{"formula": "BiCu3S3", "sg": "P212121", "xc": "B3LYP", "remark": "without LO-TO splitting", "highest phonon wavenumber at q = 0 (without LO–TO splitting) [cm^-1]": 327, "lab value": "BiCu3S3 (P212121): highest zone-centre phonon = 331 cm⁻¹ (film, Raman)"}